{"formula": "hexagonal YAlGa", "sg": "P6̄m2", "xc": "HISS", "theoretical energy band gap [eV]": 0.00}
{"formula": "triclinic HfSnPtSeS₅", "sg": "P1", "xc": "r²SCAN+rVV10", "remark": "doubtful: the cell and its end members may not have kept one structure", "mixing energy relative to HfSnPtS₆ and HfSnPtSe₆ in the P312 structure [meV per atom]": -1.503}
{"formula": "tetragonal BaPdSiGe₂", "sg": "I4mm", "case": "+2% biaxial strain in the (100) plane", "xc": "DFT-HSE06", "remark": "without LO-TO splitting", "highest phonon wavenumber at q = 0 (without LO–TO splitting) [cm⁻¹]": 260}
{"formula": "hexagonal SrPdSb", "sg": "P6̄m2", "xc": "DFT-HSE06", "volume [Å3/atom]": 27.5}
{"formula": "corundum-type V₂O₃", "sg": "R3̄c", "xc": "SevenNet-0 (machine-learned potential)", "remark": "without LO-TO splitting", "highest phonon wavenumber at q = 0 (without LO–TO splitting) [cm⁻¹]": 606}
{"formula": "zincblende CdSe", "sg": "F4̄3m", "xc": "mBEEF", "volume [Å3/atom]": 29.3, "measured": "CdSe (P63mc): volume = 28.05 Å³/atom (diffraction)"}
{"formula": "CaFe2O4-type SrSc₂O₄", "xc": "DFT-r2SCAN", "volume [Å3/atom]": 12.5}
{"formula": "cubic MgLa₃O", "sg": "Pm3̄m", "xc": "HSE12s", "theoretical energy band gap [eV]": 0.00}
{"formula": "triclinic MgCdGe₂P₃As", "sg": "P1", "case": "+4.5% uniaxial strain along [010]", "xc": "DFT-r2SCAN", "static k value": 12.7}
{"formula": "zincblende NiN", "case": "on the lattice of MnN", "xc": "DFT-PBEsol", "density of electronic states g(E) within roughly 0.2 eV on either side of the Fermi level [states/eV per atom]": 0.846, "average Fermi velocity [10⁵ m/s]": 5.091, "maximum atom-resolved spin moment [μ_B]": 0.000}
{"formula": "tetragonal SiS2", "sg": "I-42d", "xc": "DFT-r2SCAN", "min. optical phonon freq. at Γ (imag. as negative) [cm⁻¹]": 125.1, "κl,avg (300 K) [W/(m K)]": 14.59, "κ_lat ⊥ c at 300 K [W/(m K)]": 12.99, "c-axis κ_lat at 300 K [W/(m K)]": 17.80, "mean phonon thermal conductivity κph at 300 K, excluding phonon-isotope scattering [W/(m K)]": 14.87}
{"formula": "tetragonal SrCaF₄", "sg": "P4/mmm", "xc": "DFT-r2SCAN", "a-axis length [Å]": 3.970, "unit cell dimension c [Å]": 5.654, "ρ_calc [g/cc]": 3.796, "average nearest-neighbour interatomic distance [Å]": 2.411}